PbCdSn2Te3Se (space group Pmmm)
functional: PET-MAD-S 1.6 (machine-learned potential)
elastic Debye temperature θD: 191.7 K

Al2Se4Zn (space group I-42m, No. 121), -1% biaxial strain in the (110) plane
functional: HISS
cell volume per atom: 23.4 Å^3/atom
measured: unstrained Al2Se4Zn (I-4): volume = 23.58 Å³/atom (diffraction)

PbCd3Se3Te (space group Pmm2), -1.5% biaxial strain in the (010) plane
functional: r²SCAN
cell volume per atom: 32.6 Å^3/atom

Ge4IrPd (space group P4/mmm, No. 123)
functional: BLYP
theoretical bandgap energy: 0.00 eV